CuTiGe (0 0 1) surface in I4/mmm, #139, t$_{film}$ = 13.0 Å | hybrid DFT (HSE06) (remark: doubtful: it includes the strain energy of another functional's geometry) | γ$_{surf}$: 1.63 J m⁻²
BaLa$_{5}$S$_{8}$ in I-4, #82, neutral barium-on-lanthanum antisite (site 1 of 2), 28-atom simulation cell | DFT (r2SCAN) | mean outward displacement of first-shell atoms from the defect site: 0.102 Å | maximum host-atom displacement: 0.121 Å
TaNb$_{14}$Mo in P4/mmm, #123, neutral vacant niobium site (site 2 of 5), 32-atom simulation cell | DFT (r2SCAN) | N(E) within ~0.4 eV of E$_{F}$: 1.204 states/eV per atom
Y$_{2}$GaSn$_{2}$ in C2/m, #12 | HSEsol | V/N: 24.7 Å³/atom
La$_{3}$Y$_{12}$Sc in P4/mmm, #123, barium on the lanthanum site (site 2 of 2), 1/6 substitution | DFT (PBEsol) | energy of substitution: 0.75 eV
Sc$_{2}$Sb in P4/nmm, #129 | PET-OMat-S (machine-learned potential) | formation enthalpy: -0.77 eV atom⁻¹
Ag$_{6}$P$_{2}$TeS$_{7}$ in Pm, #6 | DFT (r2SCAN) | formation enthalpy: -0.23 eV atom⁻¹
In$_{6}$GaN$_{7}$ in R-3, #148, titanium on the indium site, 1/12 substitution | PET-OMAD-S+D3(BJ) (machine-learned potential) | energy of substitution: -3.29 eV
PdRh$_{3}$Ni in Cm, #8 | SevenNet-l3i5 (machine-learned potential) | V/N: 14.0 Å³/atom
K$_{2}$H$_{6}$PbO$_{6}$ in R-3, #148, tin on the lead site, 1/4 substitution | LMBJ | calculated largest E$_{g}$ near the Fermi energy: 4.264 eV | calculated ε(lowest unoccupied) − ε(highest occupied): 4.264 eV
Hf$_{3}$Zn$_{2}$ (1 0 1) surface in P4/mmm, #123, t$_{film}$ = 9.5 Å | DFT (r2SCAN) | work function: 4.03 eV
BiSb$_{3}$Se$_{4}$Te$_{2}$ in P1, #1, tin on the antimony site (site 2 of 3), 1/9 substitution | HSE06+D3(BJ) | calculated largest E$_{g}$ near the Fermi energy: 0.460 eV | calculated ε(lowest unoccupied) − ε(highest occupied): 0.000 eV
Ru5Rh in C2/m, (100) surface, 14.1 Å film | TM | work function: 4.66 eV
ZrP$_{2}$O$_{6}$F$_{2}$ in P-3, #147, neutral vacant fluorine site, 33-atom simulation cell | rev-vdW-DF2 (remark: doubtful) | net magnetic moment of the simulation cell (spin only): 1 Bohr magnetons
HfPd$_{2}$Ag (1 1 0) surface in P4/mmm, #123, t$_{film}$ = 7.2 Å | DFT (r2SCAN) | γ$_{surf}$: 1.47 J m⁻²
TaV3Ga2C2 in P3m1, (11-20) surface, 5.9 Å film | DFT (r2SCAN) | nearest-neighbor distance averaged over all atoms: 2.127 Å | separation of the film's two opposite outermost atomic planes: 4.606 Å | shortest nearest-neighbor distance: 1.914 Å
TaCuZn$_{2}$ (1 1 0) surface in P4/mmm, #123, t$_{film}$ = 3.9 Å | DFT (PBEsol) | N(E) within ~0.2 eV of E$_{F}$: 0.590 states/eV per atom
hexagonal Mn$_{3}$Sn | DFT (LDA) | N(E) within ~0.4 eV of E$_{F}$: 0.974 states/eV per atom | near-E$_{F}$ spin polarization: -40.83 % | largest atomic spin magnetic moment: 3.594 Bohr magnetons [experimental value: ordered moment 3 μB (hexagonal, AB-stacked breathing kagome, for Mn, neutron diffraction)]
SnGe$_{7}$Se$_{3}$Te$_{5}$ in Pm, #6, sulfur on the tellurium site (site 2 of 5), 1/10 substitution | HISS | calculated largest E$_{g}$ near the Fermi energy: 0.528 eV | calculated ε(lowest unoccupied) − ε(highest occupied): 0.528 eV
Fe2Si in P-3m1, Cr substituting for Si, 1 in 12 | DFT (r2SCAN) (remark: doubtful) | N(E) within ~0.4 eV of E$_{F}$: 0.506 states/eV per atom | near-E$_{F}$ spin polarization: 9.81 % | net magnetic moment of the simulation cell (spin only): 22.7 Bohr magnetons | largest atomic spin magnetic moment: 2.792 Bohr magnetons
MgRu$_{2}$Ge$_{2}$ in P4/mbm, #127, neutral ruthenium-on-magnesium antisite, 30-atom simulation cell | DFT (r2SCAN) | N(E) within ~0.4 eV of E$_{F}$: 0.431 states/eV per atom
ZnSe in Pmmn, (010) surface, 18.4 Å film | WC (remark: doubtful: it includes the strain energy of another functional's geometry) | γ$_{surf}$: 0.28 J m⁻² [experimental value: ZnSe (F-43m): surface energy 0.6 J/m² ((110) face, fracture energy, fracture experiments)]
Sn$_{3}$GeSSe$_{7}$ in Cm, #8, 2D form, 2-layer | r²SCAN+D3(BJ) | cleavage energy E$_{cl}$: 0.32 J m⁻²
MgPd$_{2}$Ag in P4/mmm, #123, lithium on the palladium site, 1/16 substitution | DFT (PBEsol) | energy of substitution: -0.08 eV